{"compound": "cubic PbTiO3", "experiment": "PbTiO3 (P4mm): volume 12.68 Å³/atom (298 K, diffraction)", "method": "SevenNet-0 (machine-learned potential)", "V/N [A^3/atom]": 12.5}